Q: What does r²SCAN give for the (001) surface of PON (P41)?
A: The surface energy σ is 1.28 J/m^2.

Task: estimate the r²SCAN result for In3S4 (I-43d).
Answer: volume 22.3 Å3/atom
Experiment gives In3S4 (Fd-3m) a volume of 22.02 Å³/atom (diffraction).